First-principles data

crystal; symmetry; case; method; remark; result; expt.
aluminum chromium oxide (Al4Cr10O21); R3; -; HSE06; the magnetic order is undecided; total magnetic moment per atom 0.00 Bohr magnetons per atom; -
Rb2Y3BO4N2; R-3m; -; PBEsol, at the ground state's structure; -; estimated depth of the Ce³⁺ 5d level below the conduction band edge 0.49 eV; -
lanthanum nickel nitride (La4NiN2); Cmcm; -; r2SCAN; -; E_form -0.89 eV per atom; -
copper aluminum tantalum selenide (Cu8AlTa21Se43); P3; -; r2SCAN+D4; -; "maximum local moment m_max 0.21 μ_B; saturation magnetisation μ_0M_s 0.00 T; spin polarization ratio at the Fermi energy (absolute value) 0.00 %; FM stabilisation energy against the most favourable competing order -7 meV per magnetic atom"; -
copper chloride (CuCl2); Cmc2_1; -; HSE06+D3; -; V/N 20.3 A^3/atom; CuCl2 (C2/m): volume = 21.92 Å³/atom (diffraction)
Cu3AsS4; Pmn21; (210) surface; r2SCAN+rVV10; -; specific surface energy 0.46 J/m2; -
scandium tantalum nitride (ScTa3N6); C2/m; -; r2SCAN; -; bulk modulus B0 176 GPa; -
tantalum boride (Ta3B4); Immm; (112) surface; r2SCAN; -; WF 4.40 eV; -
SrSc2Hf4S12; P-31m; -; r2SCAN+rVV10; -; "volumetric mass density 4.69 g/cm^3; ΔE vs. competing phases 16 meV per atom; E_coh per atom 5.88 eV per atom"; -
RaCd2As2; P-3m1; -; r2SCAN+rVV10; -; "volumetric mass density 7.04 g/cm^3; ΔE vs. competing phases -85 meV per atom; E_coh per atom 2.83 eV per atom"; -
hafnium copper zinc germanide (Hf2CuZnGe2); Pmc2_1; -; r2SCAN; -; total magnetic moment per atom 0.00 Bohr magnetons per atom; -
V4Ge2C3; P63/mmc; -; r2SCAN; -; V/N 11.2 A^3/atom; -
H2 K1 S3; P1; -; r2SCAN+rVV10; -; "shear modulus 5 GPa; E 14 GPa"; -
C1 O1 Ti3; P3_112; -; r2SCAN; -; E_form -1.60 eV per atom; -
Al1 K1 O4 Si1; I-4; -; r2SCAN; -; "volumetric mass density 2.44 g/cm^3; ΔE vs. competing phases 19 meV per atom; E_coh per atom 5.92 eV per atom"; Al1 K1 O4 Si1 (kaliophilite): density = 2.65 g/cm³ (X-ray density)
Sc3Ni7B2; Cmmm; -; r2SCAN; -; "volumetric mass density 6.54 g/cm^3; ΔE vs. competing phases 62 meV per atom; E_coh per atom 5.24 eV per atom; density of states at the Fermi energy 0.40 per eV per atom"; -
nickel gallium aluminum silicide (Ni3GaAlSi4); Imm2; -; r2SCAN; -; bulk modulus B0 160 GPa; -
ordered Zr2W1.5Mo1.5Re; R-3m; (10-11) surface; r2SCAN; -; specific surface energy 2.98 J/m2; -
In4Se5S; I-4m2; interstitial Ag; r2SCAN+rVV10; -; "volume change on inserting one Ag atom 0.7 Å^3; net cell magnetic moment change ΔM for one added Ag atom 0.00 μ_B"; -
hafnium sulfide (Hf2S); P6_3/mmc; -; r2SCAN+rVV10; -; "shear modulus 83 GPa; E 208 GPa"; -
intermetallic V2W; P-3m1; no spin; r2SCAN; -; V/N 14.1 A^3/atom; -
scandium zirconium carbide (Sc3ZrC3); I4_132; -; r2SCAN; -; "volumetric mass density 4.13 g/cm^3; ΔE vs. competing phases 22 meV per atom; E_coh per atom 6.51 eV per atom; density of states at the Fermi energy 0.07 per eV per atom"; -
TlAg2Zn2(AsO4)3; C2/c; -; HSE06; -; "theoretical smallest direct gap 1.71 eV; theoretical E_gap with SO coupling 1.61 eV"; -
NiZn15Si16P32; P2; -; r2SCAN; -; E_form -0.39 eV per atom; -